First-principles data

[sX-LDA] Hf-Mo-Ag compound Hf₂MoAg [Fm3̄m]: D(E) averaged from about 0.2 eV below to about 0.2 eV above EF = 0.618 states/eV per atom, mean Fermi velocity ⟨vF⟩ = 4.679 10⁵ m/s
[optPBE-vdW] Mg3CdO4 [Imm2]: E_f = -2.43 eV atom⁻¹
[r2SCAN] Pb₂Fe₂OS₂F₂ [I4/mmm], at 4 GPa (remark: without LO-TO splitting): ω_max(Γ) = 561 cm^-1
[rev-vdW-DF2] 4H-SnS2 [P63mc]: E_f = -0.51 eV atom⁻¹ [experimental value: SnS2 (P-3m1): formation enthalpy = -167.4 kJ/mol (298 K)]
[HISS] Ca2N2H [C2/c]: calculated E_gap = 0.00 eV
[PBEsol] LiFeBr4 [I-4]: lowest zone-centre optic mode frequency (negative when imaginary) = 32.69 cm^-1
[r2SCAN] TiNiCuSi₂ (titanium nickel copper silicide) [I4̄m2], fixed ZrNiCuSi₂ cell: D(E) averaged from about 0.2 eV below to about 0.2 eV above EF = 0.374 states/eV per atom
[HSE06] Ba2SrPbS4 [P2/m], on the lattice of Ba2SrPbSe4: calculated E_gap = 3.14 eV
[HISS] alpha-TiAu: average volume per atom = 16.6 Å³ per atom [experimental value: TiAu (Pm-3m): volume = 17.23 Å³/atom (diffraction)]
[r²SCAN+D3(BJ)] Sn₃ZrS₇Te [P3m1]: average volume per atom = 23.9 Å³ per atom
[HSE06] Y6SbO12 [R-3]: E_f = -3.20 eV atom⁻¹
[PET-MAD-S 1.6 (machine-learned potential)] Y2AgCu [P4/mmm]: E_f = -0.26 eV atom⁻¹